At the revPBE level, RhCuAl2 (P2/m, monoclinic) (remark: doubtful: it includes the strain energy of another functional's geometry) shows a formation energy of -0.43 eV/atom. At the GGA-PBE level, γ''-NbNi3 (I4/mmm) shows a D_calc of 9.011 g/cm^3, a mean nearest-neighbour distance of 2.572 Å, a lattice parameter a of 3.637 Å, a lattice parameter c of 7.493 Å and a ⟨d⟩ from the Nb site to its 12 NNs of 2.598 Å. In the lab, it shows a = 3.624, c = 7.406 Å (γ'' (body-centred tetragonal)). At the GFN1-xTB (tight binding) level, HfZr3Se8 (P-3m1, trigonal) (biaxial ε_∥ = +1.6%, (0001) plane) (remark: doubtful: it relaxed to a cell whose proportions differ from the given one's by over 8%) shows a lowest optical-branch frequency at the BZ center (negative for an imaginary mode) of 36.05 cm^-1. According to GGA-PBEsol, InGaN2 (Cm, monoclinic) (-1.5% [001] uniaxial strain) has a theoretical band gap of 0.49 eV. In experiments on In0.5Ga0.5N (alloy, wurtzite, P63mc), the band gap is 1.75 eV (film, 295 K, optical absorption). At the r2SCAN+rVV10 level, Sr2MoO4 (I4/mmm) (at 6 GPa) shows a density of states within about 0.2 eV of the Fermi energy of 0.308 states/eV per atom. At the r²SCAN level, TaNbN2 (P321, trigonal) (remark: doubtful: it includes the strain energy of another functional's geometry) shows a formation energy of -1.38 eV/atom. According to HSE03, GeSiO4 (P2, monoclinic) has a theoretical E_g^dir of 5.820 eV. At the GGA-PBEsol level, BaSrHfSnO6 (P4/n, tetragonal) (remark: doubtful: it includes the strain energy of another functional's geometry) shows an energy relative to the ordered I-4 structure of -0.913 meV atom⁻¹. At the SCAN level, Ti4CoAlN2 (P-6m2, hexagonal) (-1.5% [0001] uniaxial strain) shows a density of states within about 0.2 eV of the Fermi energy of 0.724 states/eV per atom. According to MS2, Y2ScAlO6 (P-6m2, hexagonal) (pressure: 3 GPa) has a theoretical E_g^dir of 3.575 eV. According to PET-OMat-S (machine-learned potential), Ti5MoC6 (C2/m, monoclinic) has a bulk modulus K of 265 GPa. According to GGA-PBE, SnSi3 (P3m1, trigonal) (biaxial ε_∥ = -1.6%, (0001) plane) has an E_strain of 6.296 meV atom⁻¹ and an avg. in-plane stress (+ = tension) of -2.665 GPa.